- magnesium ruthenium silicide MgRuSi4 (space group Fmmm), neutral Mg-site vacancy, supercell size: 24 atoms, reference: pure elements: DFT-PBEsol (remark: doubtful: it relaxed to a cell whose proportions differ from the given one's by over 8%) E_f 0.9 eV
- zirconium selenide Zr3Se4, (001) film, around 12 Å in thickness: BEEF-vdW calculated band gap E_g 0.0 eV
- ZnSiO3 (zinc metasilicate) (space group R3c): DFT-r2SCAN atomic volume 8 Å³ per atom; vs observed: ZnSiO3 (C2/c): volume 11.05 Å³/atom (diffraction)
- intermetallic Pd2AgZn (space group Fm-3m), neutral Ag-on-Pd antisite defect, supercell size: 32 atoms, reference: pure elements: DFT-r2SCAN E_f 0.8 eV
- ordered Ag2FeSnSe3.5S0.5 (space group Pm): DFT-r2SCAN (remark: not the ground state) highest spin magnetic moment among all atomic sites 3.355 μB
- SiSe2 (silicon diselenide) (space group Ibam), Sn-on-Si substitution, 6.25% Sn-doped: HSE06+D3 cell parameter a 5.909 angstrom, b-axis lattice constant 10.42 angstrom, unit-cell edge length c 5.907 angstrom, average distance from the dopant site to its 4 nearest neighbors 2.513 angstrom, relative change in volume per atom 1.225 %
- ordered ZnS0.4Te0.6 (space group I-4m2), (100) face, film thickness 6.2 Å: DFT-HSE06 (remark: doubtful: the cells may differ in a second way, such as a distortion that only some of them made, so their differences needn't come from the stated change) extent of the slab's atomic coordinates along the surface normal 4.712 angstrom
- LiPdH (space group P4/mmm), neutral O interstitial, 48-atom cell, from the pure elements: BEEF-vdW (remark: doubtful: it includes the strain energy of another functional's geometry) E_f -2.5 eV
- magnesium cobalt nickel nitride MgCoNi2N (space group P4/mmm), neutral Co-site vacancy, simulation box of 30 atoms: PBEsol+DMFT largest long-lived d-shell local moment in the paramagnetic state 0.903 μB, highest instantaneous on-site magnetic moment of the d electrons 1.567 μB
- Cu2HgSiS3Se (space group Cm), (010) face, film thickness 7.8 Å: HSE12s+SOC calculated minimum direct energy gap 2.349 eV
- magnesium scandium tin oxide MgSc2SnO6 (space group P-3m1), (10-10) face, film thickness 11.6 Å: BLYP conduction band minimum below the vacuum level 3.6 eV
- tantalum silicide Ta3Si2 (space group P4/mbm): DFT-r2SCAN atomic volume 16 Å³ per atom
- LuSbI6 (space group C2), Se-on-I substitution (site 3 of 3), 1 in every 24 substituted: HSE06+SOC calculated largest eigenvalue gap in the neighborhood of the Fermi level 2.087 eV, total magnetic moment per cell 0.947 μB, highest spin magnetic moment among all atomic sites 0.452 μB, magnitude of the largest atomic orbital magnetic moment 0.057 μB
- intermetallic LaRhIn (space group P31m), neutral La-on-In antisite defect, supercell size: 27 atoms, reference: pure elements: DFT-r2SCAN E_f 0.5 eV
- tetragonal Mo5Si3 (space group I4/mcm), Al substituting for Si (next to 8 Mo and 2 Si), 1 in 18: DFT-PBEsol N(E) within ~0.4 eV of E_F 0.635 states/eV per atom
- InSn (space group P-6m2): PET-MAD-S 1.6 (machine-learned potential) (remark: doubtful: it relaxed to a cell whose proportions differ from the given one's by over 8%) atomic volume 26 Å³ per atom
- ordered Sc0.375In0.375Al0.25N (space group P3m1): DFT-HSE06 calculated largest eigenvalue gap in the neighborhood of the Fermi level 2.780 eV, calculated energy separation between the highest filled and lowest empty states 2.780 eV
- titanium ruthenium silicide TiRuSi (space group Pnma): DFT-r2SCAN cell parameter a 6.126 angstrom, b-axis lattice constant 3.978 angstrom, unit-cell edge length c 7.120 angstrom
- Sr4MoAlO8 (space group Cmmm), neutral Mo interstitial, 28-atom cell, from the pure elements: r2SCAN+D3(BJ) (remark: doubtful: it includes the strain energy of another functional's geometry) E_f 7.3 eV
- magnesium cadmium mercury sulfide Mg2Cd3HgS6 (space group Cm), Bi-on-S substitution (next to 3 Cd and 1 Mg), 1 in every 18 substituted: r2SCAN+rVV10 total magnetic moment per cell 1 μB, highest spin magnetic moment among all atomic sites 0.300 μB
- barium strontium gold oxide Ba2SrAu3O6 (space group C2/m): DFT-HSE06 (remark: doubtful: the cells may differ in a second way, such as a distortion that only some of them made, so their differences needn't come from the stated change) N(E) within ~0.4 eV of E_F 0.733 states/eV per atom, excess enthalpy over a mechanical mixture of R-3m BaAuO2 and R-3m SrAuO2 -13.87 meV/atom
- ordered In0.5Al0.5S (space group Pnma): rVV10 calculated largest eigenvalue gap in the neighborhood of the Fermi level 1.055 eV, calculated energy separation between the highest filled and lowest empty states 1.055 eV
- La2Ni2SbP (space group P-6m2), Au substituting for Ni (next to 3 Sb), 1 in 8: DFT-HSE06 N(E) within ~0.4 eV of E_F 0.422 states/eV per atom
- intermetallic Ta2Mo (space group C2/m): DFT-HSE06 N(E) within ~0.2 eV of E_F 0.707 states/eV per atom